{"formula": "wurtzite silicon carbide", "xc": "PBEsol+D3", "computed band gap E_g [eV]": 2.12, "measured": "band gap 3.2 eV (2H)"}
{"formula": "AlInGa4P4As2", "sg": "Cm, monoclinic", "case": "+2% biaxial strain parallel to (100), zero out-of-plane strain", "xc": "r2SCAN", "computed band gap E_g [eV]": 1.39}
{"formula": "Re2SSe3", "sg": "P3m1", "xc": "rSCAN", "computed band gap E_g [eV]": 0.00}
{"formula": "B4N3Sb", "sg": "Amm2", "xc": "r2SCAN", "computed band gap E_g [eV]": 0.00}
{"formula": "B3 zinc oxide", "xc": "GW (G0W0 from LDA)", "computed band gap E_g [eV]": 1.99, "measured": "band gap 3.27 eV (zinc blende)"}
{"formula": "ScNiP", "sg": "F-43m, cubic", "xc": "HSE06", "computed band gap E_g [eV]": 0.90}
{"formula": "zinc-blende cadmium sulphide", "sg": "F-43m, cubic", "case": "under 4 GPa", "xc": "HSE06@PBE", "computed band gap E_g [eV]": 2.17, "measured": "CdS (F-43m) at ambient pressure: band gap 2.5 eV"}
{"formula": "4H diamond (C)", "sg": "P63/mmc", "case": "+1.6% uniaxial strain along [0001]", "xc": "SCC-DFTB (tight binding)", "computed band gap E_g [eV]": 6.44, "measured": "unstrained C (diamond, Fd-3m): band gap 5.5 eV (300 K)"}
{"formula": "Cd2SeTe", "sg": "P3m1", "xc": "HSE06@PBE", "computed band gap E_g [eV]": 0.99}
{"formula": "ZnSnO2", "sg": "P4mm, tetragonal", "xc": "HSE06@PBE", "computed band gap E_g [eV]": 2.26}
{"formula": "Hf4Sn2SiGeO16", "sg": "P-4m2, tetragonal", "xc": "HSEsol", "computed band gap E_g [eV]": 4.87}
{"formula": "LaOBiS2", "sg": "P4/nmm", "case": "+1.5% uniaxial strain along [110]", "xc": "HSE06@PBE", "computed band gap E_g [eV]": 1.28, "measured": "unstrained LaOBiS2 (layered BiS2-type, P4/nmm): band gap 1.1 eV (ceramic, 300 K, ultraviolet photoemission)"}